{"formula": "zinc-blende GaN", "sg": "F-43m, No. 216", "experiment": "GaN (P63mc): volume 11.52 Å³/atom (diffraction)", "xc": "DFT (PBEsol)", "volume per atom [Å^3/atom]": 11.4}
{"formula": "trigonal Sn2Ge3C", "sg": "P3m1, No. 156", "xc": "hybrid DFT (HSE06)", "D(E) averaged from about 0.2 eV below to about 0.2 eV above EF [states/eV per atom]": 0.080}
{"formula": "NiAs-type PdTe", "xc": "optB88-vdW", "D(E) averaged from about 0.2 eV below to about 0.2 eV above EF [states/eV per atom]": 0.556, "mean Fermi speed [10⁵ m/s]": 5.432, "G_VRH [GPa]": 20.42, "Hill-averaged Young's modulus [GPa]": 57.04, "c11 [GPa]": 121.0, "c12 [GPa]": 88.55}
{"formula": "tetragonal CaRuCuSi2", "sg": "I-4m2, No. 119", "case": "-1.5% biaxial strain parallel to (001)", "xc": "DFT (PBEsol)", "remark": "doubtful", "strain energy [meV/atom]": 3.487}
{"formula": "tetragonal BeMnTe2", "sg": "I-42d, No. 122", "xc": "HLE17", "hole effective mass mh* harmonically averaged over directions [mₑ]": 0.619, "max. atomic spin moment ms [μB]": 4.439}
{"formula": "PdBiSn", "sg": "R3m", "xc": "revTPSS", "remark": "doubtful: it includes the strain energy of another functional's geometry", "ΔEf [eV per atom]": -0.20}
{"formula": "tetragonal Pb4MgS3Se2", "sg": "I4mm, No. 107", "xc": "DFT (r2SCAN)", "theoretical lowest direct band-gap energy E_dir [eV]": 1.034}
{"formula": "rhombohedral Ca4P2HBr", "sg": "R-3m, No. 166", "xc": "PET-OMat-S+D3(BJ) (machine-learned potential)", "lowest Γ-point phonon frequency excluding acoustic modes (imaginary reported as negative) [cm⁻¹]": 72.67}
{"formula": "tetragonal RuNiAl2", "sg": "P4/mmm, No. 123", "case": "+3% biaxial strain parallel to (100)", "xc": "LAK", "D(E) averaged from about 0.2 eV below to about 0.2 eV above EF [states/eV per atom]": 0.203, "mean Fermi speed [10⁵ m/s]": 6.806}
{"formula": "trigonal Al6Se5S", "sg": "P3m1, No. 156", "case": "under 2 GPa", "xc": "r2SCAN+D4", "volume per atom [Å^3/atom]": 23.1}
{"formula": "monoclinic BeCu2SiTeSe3", "sg": "Pm, No. 6", "xc": "PET-OMat-S (machine-learned potential)", "B0 [GPa]": 56}
{"formula": "orthorhombic Ti5Ru6", "sg": "Immm, No. 71", "case": "-2% biaxial strain parallel to (100)", "xc": "PET-OMAD-S (machine-learned potential)", "volume per atom [Å^3/atom]": 14.4}